First-principles data

1. SrCaAl2O6 (P4/mmm), at 3 GPa: DFT (PBE) lattice parameter a 5.336 Å, unit cell dimension c 3.766 Å, theoretical density 4.299 g/cm^3, mean nearest-neighbour distance 2.039 Å, shortest center-to-vertex distance in the Ca coordination polyhedron 2.646 Å, longest center-to-vertex distance in the Ca coordination polyhedron 2.668 Å
2. TaNb2CN2 (No. 5), (100)-plane biaxial strain: +3.6%: DFT-LDA (remark: doubtful: the k-mesh, or the interpolation on it, may be too coarse) DOS near E_F (about ±0.2 eV) 0.440 states/eV per atom
3. Ta2Ti2Si3Ge (No. 6): DFT (PBEsol) DOS near E_F (about ±0.2 eV) 0.439 states/eV per atom
4. Mo2S3Se (No. 156): SCAN calculated electronic band gap 0.79 eV; vs lab value: Mo2S3Se (alloy, P63/mmc): optical gap 1.79 eV (1 layer, photoluminescence)
5. Sn3As2 (No. 224): DFT-LDA (remark: doubtful: the k-mesh, or the interpolation on it, may be too coarse) DOS near E_F (about ±0.2 eV) 0.263 states/eV per atom
6. Sc3AlN4 (No. 47), (100)-plane biaxial strain: -0.75%: DFT (PBEsol) energy difference ΔE with respect to the unstrained lattice 2.049 meV/atom, mean in-plane stress (negative in compression) -3.949 GPa
7. SnSiO4 (No. 5), +3% [001] uniaxial strain: DFT (PBEsol) lattice parameter a 5.275 Å, cell length b 9.194 Å, unit cell dimension c 9.173 Å, theoretical density 3.148 g/cm^3, mean nearest-neighbour distance 1.702 Å, shortest center-to-vertex distance in the Sn coordination polyhedron 1.921 Å
8. Ge3SiO8 (No. 65): DFT (PBEsol) longest center-to-vertex distance in the Ge coordination polyhedron 1.921 Å
9. Pb2ZrTiO6 (No. 123): MACE-MPA-0 (machine-learned potential) volume per atom 13.7 Å³/atom
10. moschelite (HgI), +1.5% [100] uniaxial strain: r2SCAN+D3(BJ) CBM effective mass 0.21 m_0
11. Nb3WSi8 (No. 71), cell parameters taken from Mo3WSi8: DFT (r2SCAN) DOS near E_F (about ±0.4 eV) 0.252 states/eV per atom
12. Ti8CN3 (No. 21), (001)-plane biaxial strain: +1.2%: PET-MAD-S 1.6 (machine-learned potential) volume per atom 12.9 Å³/atom
13. W2SeTe3 (No. 156), +2.4% [11-20] uniaxial strain: AM05 calculated electronic band gap 0.57 eV
14. InScAlN3 (No. 156): PET-OMat-S (machine-learned potential) (remark: without LO-TO splitting) highest phonon wavenumber at q = 0 (without LO–TO splitting) 748 cm⁻¹
15. AgBiO2 (No. 99): PBE+D3(BJ) volume per atom 15.2 Å³/atom
16. Ge5C7 (No. 156): PBEsol+SOC (remark: doubtful: it includes the strain energy of another functional's geometry) enthalpy of formation 0.78 eV/atom
17. K2MoCl6 (No. 225), (111)-plane biaxial strain: +2.25%, cell clamped out of plane: DFT (PBE) DOS near E_F (about ±0.2 eV) 0.591 states/eV per atom, spin polarization near the Fermi level 100 %, max. atomic spin moment m_s 1.696 μB
18. Nb2O5 (No. 25), (010)-plane biaxial strain: -1.6%: DFT (PBEsol) lattice parameter a 3.747 Å, cell length b 7.391 Å, unit cell dimension c 6.085 Å, theoretical density 5.239 g/cm^3, mean nearest-neighbour distance 1.905 Å, shortest center-to-vertex distance in the O coordination polyhedron 1.873 Å; vs lab value: unstrained Nb2O5 (phase not stated): density 4.46 g/cm³
19. FeBiBr (Pmn21): SevenNet-l3i5 (machine-learned potential) bulk modulus 60 GPa
20. Mg2Zn3O5 (No. 160): MACE-MPA-0 (machine-learned potential) (remark: without LO-TO splitting) highest phonon wavenumber at q = 0 (without LO–TO splitting) 571 cm⁻¹
21. Mn2AlB2 MAB phase (No. 65), +1.2% [100] uniaxial strain: DFT (PBE) longest center-to-vertex distance in the B coordination polyhedron 1.751 Å, mean transverse strain ε_trans -0.354 %
22. KLaRu2O6 (No. 123): SevenNet-l3i5 (machine-learned potential) lowest optical-branch frequency at the BZ center (negative for an imaginary mode) 41.21 cm⁻¹
23. TaIrTe4 (No. 31): r2SCAN+D3(BJ) volume per atom 26.6 Å³/atom
24. FePd2Pt (No. 47), +1.6% [010] uniaxial strain: DFT (PBEsol) DOS near E_F (about ±0.2 eV) 0.973 states/eV per atom, average v_F 3.209 10⁵ m/s, spin polarization near the Fermi level -32.01 %, max. atomic spin moment m_s 3.110 μB, energy difference ΔE with respect to the unstrained lattice 1.555 meV/atom, uniaxial stress σ (positive in tension) 2.275 GPa